Calculated properties

At the HSE06 hybrid DFT level, the neodymium samarium copper oxide NdSm₃Cu₂O₈ (space group P4mm) (remark: 4f levels left out) shows a computed bandgap energy of 2.4 eV.
According to HSE06 hybrid DFT, BiB₂O₄F (space group P3₂) has a computed bandgap energy of 6.0 eV. As measured, it has a band gap of 4.43 eV (powder, 295 K, UV-Vis diffuse reflectance).
According to r2SCAN meta-GGA, the Ba-Sr-Ca-Pd compound BaSrCa₂Pd (space group P4/mmm) has a computed bandgap energy of 0.0 eV.
According to HSE06 hybrid DFT, the palladium chromium selenide Pd₃CrSe₄ (space group P4̄3m) has a computed bandgap energy of 0.0 eV.